Ga2AsSb [Pmm2]
functional: PBE
volume: 26.9 Å³ per atom

Ru3Ir5 [Amm2], (001) biaxial strain, ε = -1.2%
functional: PBEsol
remark: doubtful: the k-mesh, or the interpolation on it, may be too coarse
density of states within about 0.2 eV of the Fermi level: 0.918 states/eV per atom

La2NiO4 [Fmmm], (110) biaxial strain, ε = -2.4%
functional: PET-OMat-S (machine-learned potential)
energy relative to the unstrained cell: 11.61 meV/atom
mean in-plane stress, positive in tension: -5.822 GPa

monoclinic KO3Cl [P21/m]
functional: MACE-MPA-0 (machine-learned potential)
volume: 19.1 Å³ per atom
measured: volume 17.05 Å³/atom (diffraction)

Hf2WTaO8 [Cmmm], -1% biaxial strain in the (001) plane
functional: SevenNet-l3i5 (machine-learned potential)
energy relative to the unstrained cell: 2.697 meV/atom
mean in-plane stress, positive in tension: -3.441 GPa

TiGeSi2O8 [P3m1], external pressure of 15 GPa
functional: r2SCAN
remark: doubtful
hole mass (harmonic mean over directions): 1.752 m_e

SnGeO2 [P4/nmm], under biaxial strain of +4.5% in the (001) plane, other dimensions fixed
functional: rev-vdW-DF2
energy relative to the unstrained cell: 33.84 meV/atom
mean in-plane stress, positive in tension: 7.048 GPa

Sb2Te3, sheet, +1% biaxial strain in its plane
functional: revPBE+D3(BJ)
lowest optical phonon at the zone centre (negative if imaginary): 48.94 cm⁻¹

CoNi3Al4 [P4/mmm], (001) biaxial strain, ε = +0.75%
functional: EAM (force field)
energy relative to the unstrained cell: 0.133 meV/atom
mean in-plane stress, positive in tension: 0.248 GPa

β-GaN
functional: PBE+D3(BJ)-ATM
remark: without LO-TO splitting
highest zone-center phonon: 530 cm⁻¹
measured: highest zone-centre phonon 552 cm⁻¹

AlGaNAs [Pm]
functional: PBE
volume: 17.1 Å³ per atom

Fe2Co3PtNi6 [Pm], -2% biaxial strain in the (010) plane
functional: EAM (force field)
volume: 11.0 Å³ per atom